Crystal, Space group, System, measured, Theory, Remark, Result
Ca2LaNbO6, "I4/m, tetragonal", -, -, HSE06, -, calculated lowest direct band-gap energy E_dir 4.716 eV
AgI3Na2, "Immm, orthorhombic", -, -, r2SCAN, -, calculated lowest direct band-gap energy E_dir 3.202 eV
Sc6GaN7, I4/mmm, on the lattice of Sc6InN7, -, PBEsol, doubtful: the gap is so narrow that the bands may be crossed or inverted, calculated lowest direct band-gap energy E_dir 0.045 eV
boron nitride, "F-43m, cubic", +0.75% shear strain between [110] and [001], "BN (hexagonal (layered), P63/mmc): smallest direct gap 6.42 eV (film, 300 K, photocurrent excitation spectroscopy)", GFN1-xTB (tight binding), -, calculated lowest direct band-gap energy E_dir 9.750 eV
α-vanadium(V) oxide, -, -, "smallest direct gap 2.3 eV (powder, diffuse reflectance)", WC, -, calculated lowest direct band-gap energy E_dir 2.097 eV
Br4Rb2Se, "I4/mmm, tetragonal", "+2% biaxial strain in the (110) plane, other dimensions held", -, GW (G₀W₀@PBE), -, calculated lowest direct band-gap energy E_dir 3.960 eV
alpha-Bi2O5Se, -, +1.5% biaxial strain in the (001) plane, -, HSE06+D3(BJ), -, calculated lowest direct band-gap energy E_dir 4.239 eV
Al3As6Ga4P, "R3m, rhombohedral", "+3% uniaxial strain along [0001], other dimensions held", -, HSE06, -, calculated lowest direct band-gap energy E_dir 1.530 eV; E(ε) − E(0) 9.467 meV per atom; stress along the uniaxial loading direction (positive for tension) 4.380 GPa